DFT results

When Ag₃CoTi₄ (P4/mmm) is calculated with PBEsol (remark: doubtful: it relaxed to a cell whose proportions differ from the given one's by over 8%), the elastic constant C13 is 120.6 GPa, the elastic constant C33 is 192.5 GPa, the elastic constant C44 is 62.89 GPa, the largest spin moment on one atom is 0.169 μB, the Poisson's ratio (Hill average) is 0.382 and the longitudinal speed of sound in a polycrystal is 4.785 km/s.

We ran PBEsol on AuNa₅Cl₄ (C2/m) and found that its formation energy is -1.44 eV/atom.

When Zn₃Pt₄Mg (I4/mmm) (+2.4% biaxial strain parallel to (100), zero out-of-plane strain) is calculated with r2SCAN, the calculated band gap is 0.00 eV.

When Mo4Co3Ir (Pmm2) (at 4 GPa) is calculated with PBEsol, the volume is 12.9 Å³/atom.

We ran PBEsol on Hg₂Sr₃P₄ (C2/m) (biaxially strained by +1% in the (010) plane) and found that its energy relative to the unstrained cell is 1.437 meV/atom and its mean in-plane stress, positive in tension is 0.995 GPa.

We ran r2SCAN on Al₃In₂N₃P₂ (R3m) and found that its formation energy is -0.52 eV/atom.

We ran PBEsol on CrBaLi₂O₄ (I4̄2m) (ferromagnetic alignment) and found that its net magnetic moment is 0.25 μB/atom.

We ran HISS on MnCsBr₃ (P6₃/mmc) (biaxially strained by -2% in the (0001) plane) (remark: not the ground state) and found that its largest spin moment on one atom is 4.652 μB. In the lab, unstrained MnCsBr3 (P63/mmc) shows an ordered moment of 3.3 μB (for Mn, extrapolated to 0 K, by neutron scattering).

We ran HSE06 on Si₂Ge₃ (R3m) (pressure: 4.5 GPa) and found that its change in volume is -4.728 %.

When In₄AuLiBa₂ (Amm2) is calculated with HLE17, the density of states within about 0.2 eV of the Fermi level is 0.508 states/eV per atom.

When Zr₅HfC₆ (C2/m) (+2.25% biaxial strain parallel to (100), zero out-of-plane strain) is calculated with r2SCAN, the mean distance to the nearest neighbour is 2.377 Å, the shortest distance from C to its first shell of neighbours is 2.368 Å and the longest distance from C to its first shell of neighbours is 2.400 Å.

We ran PBEsol on Ti₂YS₄I (P4/mmm) (biaxially strained by -1% in the (001) plane) and found that its density of states within about 0.2 eV of the Fermi level is 0.495 states/eV per atom, its energy relative to the unstrained cell is 3.889 meV/atom and its mean in-plane stress, positive in tension is -2.407 GPa.

When Fe₃OsTa₄ (P4/mmm) is calculated with PBEsol, the transverse speed of sound in a polycrystal is 2.312 km/s and the elastic Debye temperature is 317.7 K.

When PdCaCl₆ (R3̄m) is calculated with PET-OMat-S+D3(BJ) (machine-learned potential), the formation energy is -1.37 eV/atom.

We ran PBEsol on orthorhombic-I ZrO₂ (biaxially strained by -1.6% in the (001) plane) (remark: doubtful) and found that its hole mass (harmonic mean over directions) is 2.918 m_e.

We ran r2SCAN+D3(BJ) on AgSbS₂ (Pnma) and found that its onset of strong absorption (10 per μm) is 2.034 eV, its reflectance at 589 nm is 38.39 %, its refractive index at 589 nm is 4.180, its extinction coefficient at 589 nm is 0.556, its refractive index at 193 nm is 1.749 and its extinction coefficient at 193 nm is 1.819.

When Ti2V2Si4As3P (I4mm) is calculated with PBEsol, the density of states within about 0.4 eV of the Fermi level is 0.350 states/eV per atom, the shear modulus (Hill average) is 117.1 GPa, the Young's modulus (Hill average) is 279.8 GPa, the elastic constant C11 is 356.1 GPa, the elastic constant C12 is 29.62 GPa and the elastic constant C13 is 69.95 GPa.

When PtTiSi (P6₃mc) is calculated with PET-OMat-S (machine-learned potential), the shear modulus (Hill average) is 60.55 GPa, the Young's modulus (Hill average) is 161.6 GPa, the energy relative to the Pnma structure is 87.74 meV/atom, the Poisson's ratio (Hill average) is 0.334, the longitudinal speed of sound in a polycrystal is 5.033 km/s and the transverse speed of sound in a polycrystal is 2.510 km/s.

When Ga₅FeTa (P4/mmm) (-2.25% biaxial strain parallel to (001), zero out-of-plane strain) is calculated with PBEsol (remark: doubtful: the k-mesh, or the interpolation on it, may be too coarse), the density of states within about 0.2 eV of the Fermi level is 0.462 states/eV per atom.

We ran HSE06 on CsAsS₃ (Immm) and found that its volume is 34.4 Å³/atom.

We ran HSE06 on SnGa₂La₅ (I4/mcm) (remark: doubtful: it includes the strain energy of another functional's geometry) and found that its formation energy is -0.66 eV/atom.

We ran HSE06 on Ga₃ZnTi₂ (Cmmm) ([100] axis strained uniaxially by -1%) and found that its calculated band gap is 0.00 eV.

We ran PBEsol on Sr₆TeS₄Se (C2/m) (pressure: 1 GPa) (remark: doubtful) and found that its mean electron effective mass is 0.39 m_e.

When Lu3HfZn2Al6 (R3m) is calculated with PET-OMat-S (machine-learned potential), the elastic constant C44 is 65.49 GPa, the Poisson's ratio (Hill average) is 0.202, the longitudinal speed of sound in a polycrystal is 4.894 km/s, the transverse speed of sound in a polycrystal is 2.991 km/s and the elastic Debye temperature is 371.6 K.

When Ag4SeF2 (I4/mmm) is calculated with r2SCAN, the calculated band gap is 1.03 eV.

When Al₃As₂Sb (P3̄m1) is calculated with LDA, the density of states within about 0.2 eV of the Fermi level is 0.333 states/eV per atom.

When BiAuPbSe₃ (P2₁/m) is calculated with r2SCAN, the density of states within about 0.4 eV of the Fermi level is 0.224 states/eV per atom.

When GaIn₂PSb₂ (I4̄m2) is calculated with r2SCAN, the lattice constant a is 4.378 Å, the lattice constant c is 18.65 Å, the density is 5.332 g/cm³ and the mean distance to the nearest neighbour is 2.632 Å.

We ran r2SCAN on Sr₄SeTe₃ (Cmmm) and found that its volume is 36.0 Å³/atom.

We ran PBEsol on In₃CuLu₄ (P4/mmm) and found that its volume is 22.6 Å³/atom.

When Nb3In (P4/mmm) is calculated with rev-vdW-DF2 (remark: doubtful), the mean Fermi velocity is 3.073 10⁵ m/s.

When SbTaO₄ (Cmc2₁) is calculated with r2SCAN, the volume is 13.8 Å³/atom. Experimentally, SbTaO4 (Pnna) has a volume of 13.37 Å³/atom (diffraction).